Simulation summary

| Crystal | Symmetry | Case | Method | Remark | Result | expt. |
|---|---|---|---|---|---|---|
| CuIrRuTa | Pmmm, no. 47 | - | LDA | - | mean density of states in a window of roughly ±0.2 eV centred on E$_{F}$ 0.903 states/eV per atom; average band velocity magnitude at E$_{F}$ 2.799 10⁵ m/s | - |
| MgZrAuAg | F-43m | - | HISS+SOC | - | mean density of states in a window of roughly ±0.2 eV centred on E$_{F}$ 0.380 states/eV per atom; average band velocity magnitude at E$_{F}$ 5.484 10⁵ m/s | - |
| MoNb$_{5}$ | Cmmm, no. 65 | - | GGA-PBEsol | - | mean density of states in a window of roughly ±0.2 eV centred on E$_{F}$ 1.238 states/eV per atom | - |
| PtSe$_{2}$Te$_{2}$Zr | P3m1, no. 156 | +1.5% uniaxial deformation along [11$\bar{2}$0], cell otherwise fixed | LDA | - | mean density of states in a window of roughly ±0.2 eV centred on E$_{F}$ 0.234 states/eV per atom | - |
| GaLa$_{4}$Mg$_{3}$ | R$\bar{3}$m, no. 166 | under uniaxial strain of -1.5% in the [1$\bar{1}$00] direction | GGA-PBEsol | - | mean density of states in a window of roughly ±0.2 eV centred on E$_{F}$ 0.994 states/eV per atom; E(ε) − E(0) 1.197 meV/atom; uniaxial normal stress (compression negative) -0.922 GPa | - |
| AlLa$_{2}$Si | Amm2, no. 38 | - | HSE12 | - | mean density of states in a window of roughly ±0.2 eV centred on E$_{F}$ 0.659 states/eV per atom; average band velocity magnitude at E$_{F}$ 3.544 10⁵ m/s | - |
| D1a MoNi$_{4}$ | - | - | TM | - | mean density of states in a window of roughly ±0.2 eV centred on E$_{F}$ 1.038 states/eV per atom | - |
| RhS$_{2}$Te | C2/m, no. 12 | biaxial ε$_{∥}$ = +2.4%, (001) plane | GGA-PBEsol | - | mean density of states in a window of roughly ±0.2 eV centred on E$_{F}$ 0.338 states/eV per atom; average band velocity magnitude at E$_{F}$ 5.491 10⁵ m/s; E(ε) − E(0) 12.38 meV/atom; mean in-plane stress (negative in compression) 3.872 GPa | - |
| MnSi$_{2}$V | F$\bar{4}$3m, no. 216 | - | GGA-PBEsol | - | mean density of states in a window of roughly ±0.2 eV centred on E$_{F}$ 0.736 states/eV per atom; average band velocity magnitude at E$_{F}$ 3.135 10⁵ m/s; electron spin polarization in an energy window around E$_{F}$ 34.00 %; C11 172.3 GPa; C12 186.8 GPa; C44 107.7 GPa | - |
| Ge$_{3}$Y | Cmcm, no. 63 | +2% uniaxial deformation along [010], cell otherwise fixed | HSE06 | - | mean density of states in a window of roughly ±0.2 eV centred on E$_{F}$ 0.250 states/eV per atom; E(ε) − E(0) 3.580 meV/atom; uniaxial normal stress (compression negative) 2.804 GPa | - |
| HfSiTi | Fmmm, no. 69 | - | LDA | - | mean density of states in a window of roughly ±0.2 eV centred on E$_{F}$ 0.521 states/eV per atom | - |
| copper(II) oxide (CuO) | P4$_{2}$/mmc, no. 131 | - | HSE06 | - | mean density of states in a window of roughly ±0.2 eV centred on E$_{F}$ 0.374 states/eV per atom; average band velocity magnitude at E$_{F}$ 4.020 10⁵ m/s | - |
| AgHfInZn | P4mm, no. 99 | - | HSE06 | - | mean density of states in a window of roughly ±0.2 eV centred on E$_{F}$ 0.367 states/eV per atom; average band velocity magnitude at E$_{F}$ 6.584 10⁵ m/s; G$_{H}$ 43.53 GPa; VRH-averaged elastic modulus E 113.3 GPa; C11 146.6 GPa; C12 68.93 GPa | - |
| CaNi2As2 | I4/mmm | on the lattice of CaRu2As2 | SCAN | - | mean density of states in a window of roughly ±0.2 eV centred on E$_{F}$ 0.551 states/eV per atom | - |
| Co$_{2}$IrLa | C2/m, no. 12 | - | GGA-PBEsol | doubtful: it relaxed to a cell whose proportions differ from the given one's by over 8% | mean density of states in a window of roughly ±0.2 eV centred on E$_{F}$ 1.009 states/eV per atom; average band velocity magnitude at E$_{F}$ 2.290 10⁵ m/s; electron spin polarization in an energy window around E$_{F}$ -67.27 %; G$_{H}$ 49.52 GPa; VRH-averaged elastic modulus E 131.7 GPa; C11 311.9 GPa | - |
| CaCu$_{4}$La | Imm2, no. 44 | in the CaLaAu$_{4}$ lattice | HSE06 | - | mean density of states in a window of roughly ±0.2 eV centred on E$_{F}$ 0.519 states/eV per atom | - |
| L12 MnNi$_{3}$ | - | biaxial ε$_{∥}$ = -0.8%, (001) plane | rSCAN | - | mean density of states in a window of roughly ±0.2 eV centred on E$_{F}$ 0.497 states/eV per atom; average band velocity magnitude at E$_{F}$ 4.575 10⁵ m/s; electron spin polarization in an energy window around E$_{F}$ -26.41 %; largest on-site spin moment 3.601 Bohr magnetons | unstrained MnNi3 (Pm-3m): ordered moment 3.18 μB (powder, for Mn, ordered, W = 0.905, neutron diffraction) |
| Ta$_{5}$Zr | Cmmm, no. 65 | - | SCAN | - | mean density of states in a window of roughly ±0.2 eV centred on E$_{F}$ 1.456 states/eV per atom | - |
| CdSiN2 | R-3m | - | GGA-PBEsol | - | mean density of states in a window of roughly ±0.2 eV centred on E$_{F}$ 0.206 states/eV per atom; average band velocity magnitude at E$_{F}$ 2.506 10⁵ m/s | - |
| MgRh$_{2}$W | P4/mmm, no. 123 | (100) biaxial strain, ε$_{∥}$ = +4.5%, ε$_{⊥}$ = 0 | LDA | - | mean density of states in a window of roughly ±0.2 eV centred on E$_{F}$ 0.725 states/eV per atom; average band velocity magnitude at E$_{F}$ 4.482 10⁵ m/s | - |
| AgSbSe | C2/m, no. 12 | in the AgSbTe lattice | r²SCAN+D4+SOC | - | mean density of states in a window of roughly ±0.2 eV centred on E$_{F}$ 0.124 states/eV per atom | - |
| Al$_{3}$Cu$_{2}$ | P$\bar{3}$m1, no. 164 | in the Pt$_{2}$Al$_{3}$ lattice | r²SCAN | - | mean density of states in a window of roughly ±0.2 eV centred on E$_{F}$ 0.281 states/eV per atom | - |
| OSc$_{4}$Se$_{3}$ | Cmmm, no. 65 | - | r²SCAN+D3(BJ) | doubtful: the average over energy may be far from the value at the Fermi level itself, and can even change the other way | mean density of states in a window of roughly ±0.2 eV centred on E$_{F}$ 0.401 states/eV per atom | - |
| AsTe | I4/mmm, no. 139 | - | PBEsol+SOC | - | mean density of states in a window of roughly ±0.2 eV centred on E$_{F}$ 0.362 states/eV per atom; average band velocity magnitude at E$_{F}$ 11.29 10⁵ m/s | - |
| CCr$_{2}$LaSi$_{2}$ | P4/mmm, no. 123 | under uniaxial strain of +1% in the [001] direction | rMS-RPBEl | - | mean density of states in a window of roughly ±0.2 eV centred on E$_{F}$ 0.562 states/eV per atom; E(ε) − E(0) 1.214 meV/atom; uniaxial normal stress (compression negative) 2.611 GPa | - |
| Ni2In-type CoGeMn | - | (10$\bar{1}$0) biaxial strain, ε$_{∥}$ = +2.4%, ε$_{⊥}$ = 0 | GGA-PBEsol | - | mean density of states in a window of roughly ±0.2 eV centred on E$_{F}$ 0.804 states/eV per atom; electron spin polarization in an energy window around E$_{F}$ -9.64 %; largest on-site spin moment 2.669 Bohr magnetons; E(ε) − E(0) 17.05 meV/atom; mean in-plane stress (negative in compression) 8.562 GPa | CoGeMn (hexagonal Ni2In-type, P63/mmc): ordered moment 2.4 μB (for Mn, NMR) |
| copper germanide (Cu$_{3}$Ge) | Pm$\bar{3}$m, no. 221 | - | r²SCAN | - | mean density of states in a window of roughly ±0.2 eV centred on E$_{F}$ 0.297 states/eV per atom; average band velocity magnitude at E$_{F}$ 10.28 10⁵ m/s; orientationally averaged unscreened plasma frequency 8.435 eV; mean ρ$_{0}$ × λ over crystal directions 7.482 10⁻¹⁶ Ω m² | - |
| Cu$_{4}$HfZn | F$\bar{4}$3m, no. 216 | - | revTPSS | - | mean density of states in a window of roughly ±0.2 eV centred on E$_{F}$ 0.192 states/eV per atom | - |
| Ga$_{2}$La$_{3}$ | I4/mmm, no. 139 | biaxial ε$_{∥}$ = +1.5%, (001) plane | HSE06 | - | mean density of states in a window of roughly ±0.2 eV centred on E$_{F}$ 1.013 states/eV per atom | - |
| FeN4 | P-1 | -2% biaxial strain in the (001) plane | LDA | - | mean density of states in a window of roughly ±0.2 eV centred on E$_{F}$ 0.349 states/eV per atom; electron spin polarization in an energy window around E$_{F}$ -39.42 %; largest on-site spin moment 0.146 Bohr magnetons | - |
| Cr$_{2}$MoNb$_{2}$Ta | Cmmm, no. 65 | biaxial ε$_{∥}$ = +1.2%, (010) plane | LDA | - | mean density of states in a window of roughly ±0.2 eV centred on E$_{F}$ 0.757 states/eV per atom; E(ε) − E(0) 4.736 meV/atom; mean in-plane stress (negative in compression) 4.011 GPa | - |
| InSbSn | P3m1, no. 156 | under uniaxial strain of -1.5% in the [0001] direction | LAK | - | mean density of states in a window of roughly ±0.2 eV centred on E$_{F}$ 0.358 states/eV per atom | - |